Computed values

r²SCAN gives a 2D sheet of CoNiO<sub>4</sub> an ionization potential of 8.3 eV.
LDA gives Hf<sub>3</sub>Zr<sub>3</sub>AlPb (R-3, #148) a calculated band gap of 0.0 eV.
EAM (force field) predicts that TiWCo<sub>4</sub> (F-43m, #216) ((111)-plane biaxial strain: +0.75%) has a volume of 13 Å³ per atom.
r²SCAN gives Sc<sub>5</sub>VN<sub>6</sub> (P-3m1, #164) (remark: doubtful: it includes the strain energy of another functional's geometry) an energy of formation of -2.0 eV per atom.
EAM (force field) gives NiCu (Cmmm, #65) (pressure: 9 GPa) a volume of 11 Å³ per atom.
GGA-PBEsol predicts that calcium titanate (CaTiO<sub>3</sub>) (Pm-3m, #221) has a lowest optical phonon at the zone centre (negative if imaginary) of -143.9 cm⁻¹.
GGA-PBEsol predicts that GaAl5 (C2/m) has an energy of formation of 0.0 eV per atom.
GW (G0W0@PBEsol) predicts that ZrSiO4 (Cmmm) has a calculated smallest direct gap of 3.291 eV.
PW91 gives Sr<sub>2</sub>FePtO<sub>6</sub> (P4/mmm, #123) a density of states within about 0.2 eV of the Fermi level of 0.450 states/eV per atom, a spin polarisation near the Fermi level of -36.68 % and a largest spin moment on one atom of 3.336 μB.
GGA-PBEsol predicts that Cu3Au-type VPt<sub>3</sub> has a density of states within about 0.2 eV of the Fermi level of 1.075 states/eV per atom, a mean Fermi velocity of 2.662 10⁵ m/s, a spin polarisation near the Fermi level of 72.76 %, a shear modulus (Hill average) of 125.2 GPa, a Young's modulus (Hill average) of 326.1 GPa and an elastic constant C11 of 397.4 GPa.
rev-vdW-DF2 predicts that TaMoS3Se (P3m1) (+1% biaxial strain in the (0001) plane) has a density of states within about 0.2 eV of the Fermi level of 0.426 states/eV per atom.
GGA-PBE gives a 2D sheet of MoSSe an ionization potential of 5.6 eV.
HSE06@PBE gives InAl5N6 (P3m1) a calculated smallest direct gap of 2.767 eV.
r²SCAN gives 211 MAX phase Zr<sub>2</sub>AlC (under uniaxial strain of +1% in the [0001] direction) a volume of 17 Å³ per atom.
PET-MAD-S 1.6 (machine-learned potential) gives Zr<sub>4</sub>GeAs<sub>7</sub> (Pm, #6) an energy of formation of -0.9 eV per atom.
Experiment gives unstrained FePt (P4/mmm) a volume of 13.70 Å³/atom (diffraction). GGA-PBE predicts that L10 iron platinum (P4/mmm, #123) ((001)-plane biaxial strain: +0.5%) has a volume of 14 Å³ per atom.
GGA-PBEsol gives MgCd2S2Se (P3m1) (remark: without LO-TO splitting) a top optical phonon of 342 cm⁻¹.
AM05 predicts that CdPbSSe (R3m, #160) has an energy of formation of -0.5 eV per atom.
Experiment gives WO3 (phase not stated) a Debye temperature of 380 K (1 to 55 K, calorimetric, heat capacity). rev-vdW-DF2 gives tetragonal tungsten trioxide (P4/nmm, #129) an elastic constant C33 of 207.6 GPa, an elastic constant C44 of 61.38 GPa, a Poisson's ratio (Hill average) of 0.263, a longitudinal speed of sound in a polycrystal of 6.636 km/s, a transverse speed of sound in a polycrystal of 3.763 km/s and an elastic Debye temperature of 518.1 K.
GGA-PBE gives NaInF<sub>4</sub> (R-3m, #166) a volume of 14 Å³ per atom.
Experiment gives CuSbS2 (Pnma) a formation enthalpy of -119 kJ/mol (298 K, EMF). PET-OMAD-S (machine-learned potential) gives copper antimony disulfide (CuSbS<sub>2</sub>) (Amm2, #38) an energy of formation of -0.1 eV per atom.
r²SCAN gives boron nitride (BN) (P-6m2, #187) ((0001)-plane biaxial strain: +4.5%) (remark: doubtful) a mean electron mass of 0.81 electron masses.
GGA-PBEsol predicts that PrLuAgZn (P4mm, #99) (remark: doubtful) has an energy of formation of -0.3 eV per atom.
As measured, Ca2SiO4 (I4/mmm) has a = 3.564, c = 11.66 Å (K2NiF4 type, synthesized at 22-26 GPa, powder X-ray diffraction). As measured, Ca2SiO4 (β, P21/c) has a density of 3.28 g/cm³ (293 K). GGA-PBE predicts that K2NiF4-type dicalcium silicate has a lattice constant a of 3.611 Å, a lattice constant c of 11.72 Å, a density of 3.743 g/cm³ and a mean distance to the nearest neighbour of 1.959 Å.
r²SCAN predicts that Ba<sub>2</sub>Co<sub>3</sub>AgO<sub>6</sub> (Fmmm, #69) has a largest spin moment on one atom of 2.490 μB.
LDA predicts that In<sub>4</sub>N<sub>2</sub>PSb (Cm, #8) has a volume of 22 Å³ per atom.
GGA-PBE predicts that Sc5InN6 (Cmmm) (remark: doubtful) has a hole mass (harmonic mean over directions) of 0.338 m_e.
rSCAN gives Y<sub>2</sub>NBr<sub>3</sub> (Ibam, #72) a calculated band gap of 3.3 eV.
GGA-PBEsol predicts that CuCrOS (Pm, #6) (+2.4% [010]/[100] shear strain) (remark: doubtful: the cell may not be fully relaxed) has a calculated band gap of 0.5 eV.
GGA-PBEsol predicts that Pb2CuTeO6 (I4/m) (-1% biaxial strain in the (001) plane) has a volume of 13 Å³ per atom.
GW (G0W0@PBE) predicts that Al<sub>3</sub>BN<sub>4</sub> (P3m1, #156) has a calculated band gap of 6.1 eV.
In the lab, unstrained LiInO2 (tetragonal α-LiFeO2 structure, I41/amd) shows a = 4.3, c = 9.32 Å. GGA-PBEsol predicts that α-LiFeO2-type lithium indium oxide ((001)-plane biaxial strain: +2.4%) has a lattice constant a of 4.443 Å, a lattice constant c of 8.967 Å, a density of 5.769 g/cm³, a mean distance to the nearest neighbour of 2.166 Å, a shortest distance from Li to its first shell of neighbours of 2.224 Å and a longest distance from Li to its first shell of neighbours of 2.337 Å.